Within r2SCAN, BiFe₂LaO₆ (space group Pmn2₁) is found to have a largest spin moment on one atom of 4.140 μB.

Within HLE17, Ba₂MnO₃ (space group P-3m1) (8 GPa) is found to have a largest spin moment on one atom of 4.616 μB.

K3FeO4 (space group I4/mmm) was studied in r2SCAN, where its largest spin moment on one atom equals 3.058 μB.

CrI₆NaRb₂ (space group P-3m1) was studied in PBEsol, where its largest spin moment on one atom equals 2.987 μB.

Within r2SCAN, CoInLa₃S₇ (space group P6₃) (ferromagnetic (0001) planes stacked antiferromagnetically) is found to have a largest spin moment on one atom of 1.851 μB.

LaMnO₆Sb (space group P312) (under biaxial strain of +1% in the (0001) plane) was studied in mBEEF, where its largest spin moment on one atom equals 2.816 μB.

HoPo (space group I4/mmm) (+3% biaxial strain in the (001) plane, other dimensions held) was studied in HSE06 (remark: doubtful: the cells may be in different spin or electronic states, so their differences needn't come from the stated change), where its largest spin moment on one atom equals 3.046 μB.

Within HISS, MoO₈Ta₃ (space group I4/mmm) is found to have a largest spin moment on one atom of 1.535 μB.

Within r2SCAN, CCoSc (space group P4₂/mmc) (ferromagnetic configuration) (remark: doubtful) is found to have a largest spin moment on one atom of 1.066 μB.

Within PBEsol, PtU (space group Cmcm) (under biaxial strain of +1.2% in the (001) plane) (remark: doubtful: a label or description may not fit the structure that was computed) is found to have a largest spin moment on one atom of 0.827 μB.

Within HSE06, FeMg₂N₄P (space group Fmm2) is found to have a largest spin moment on one atom of 3.879 μB.

O₇Ti₂V₂ (space group Fd-3m) (in the Al₂Ti₂O₇ lattice) was studied in PBEsol (remark: doubtful: two programs disagree under PBEsol), where its largest spin moment on one atom equals 1.496 μB.

Within HSE06, La₂LiO₆Ru (space group P2₁/c) (under biaxial strain of +2.4% in the (001) plane) is found to have a largest spin moment on one atom of 2.136 μB and a median energy of the optical transitions of 8.341 eV. Measurements on unstrained La2LiO6Ru (P21/c) find an ordered moment of 2.2 μB (powder, for Ru, neutron diffraction).

GdCuO2 (space group R-3m) was studied in DD-r²SCANH, where its largest spin moment on one atom equals 6.792 μB.

Within HSE06, NiGaO3 (space group P63/mmc) (on the lattice of MnGaO3) is found to have a largest spin moment on one atom of 1.360 μB.

O₆RuScSr₂ (space group Fm-3m) was studied in r2SCAN (remark: not the ground state), where its largest spin moment on one atom equals 2.039 μB. Measurements on O6RuScSr2 (P21/c) find an ordered moment of 1.97 μB (for Ru, 3 K, neutron powder diffraction).

Within r2SCAN, CdF₆V (space group Fm-3m) (ferromagnetic configuration) is found to have a largest spin moment on one atom of 0.991 μB.

Within rVV10, CsOsF6 (space group R-3m) (+0.5% uniaxial strain along [1-100]) is found to have a largest spin moment on one atom of 2.191 μB.

MnO₈Sn₂Ta (space group Immm) was studied in HSE12, where its largest spin moment on one atom equals 3.555 μB.

MoTlOCl4 (space group C2) (+3% uniaxial strain along [001], other dimensions held) was studied in HSE06, where its largest spin moment on one atom equals 0.865 μB.

Within PBEsol, La₂Mn₂O₅ (space group Pbam) is found to have a largest spin moment on one atom of 2.935 μB.

Within r²SCAN+D3(BJ), beta-oxygen (1 GPa) is found to have a largest spin moment on one atom of 0.833 μB.

O₆RuSrTe (space group P312) was studied in mTASK, where its largest spin moment on one atom equals 1.621 μB.

Within HSE03, Ni₃O₄Sr (space group Pm-3n) (in the CaNi₃O₄ lattice) is found to have a largest spin moment on one atom of 0.000 μB.

Within HSE12s, Cr₄CuInSe₈ (space group F-43m) (ferromagnetic alignment) is found to have a largest spin moment on one atom of 3.202 μB.

CaFeO₆Te (space group P312) (ferromagnetic alignment) was studied in LDA+U, where its largest spin moment on one atom equals 3.251 μB.

Within HSE06, Ba₂IrNiO₆ (space group Fm-3m) is found to have a largest spin moment on one atom of 1.750 μB.

Within PBEsol, BaF₆NaV (space group P312) (+1% (0001) biaxial strain, out-of-plane dimension fixed) is found to have a largest spin moment on one atom of 1.799 μB, an energy relative to the unstrained cell of 1.021 meV/atom and a mean in-plane stress, positive in tension of 1.125 GPa.

CrNaSe₂ (space group P-3m1) was studied in optPBE-vdW, where its largest spin moment on one atom equals 2.998 μB, its magnetocrystalline anisotropy (positive for an easy axis) equals 0.007 meV/atom, its magnetocrystalline anisotropy per volume (positive for an easy axis) equals 0.052 MJ/m³ and its orbital moment of the most magnetic element equals 0.003 μB. Experiment gives CrNaSe2 (R-3m) an ordered moment of 2.36 μB (for Cr, powder neutron diffraction).

O₄TiV (space group C2/m) was studied in r²SCAN-L, where its largest spin moment on one atom equals 0.936 μB.

Within r²SCAN+SOC, AgNi₃ (space group Pm-3m) is found to have a largest spin moment on one atom of 0.605 μB and a largest orbital moment on one atom, in size of 0.055 μB.

Within PBEsol, TiCo2 (space group C2/m) (remark: doubtful) is found to have a largest spin moment on one atom of 0.098 μB.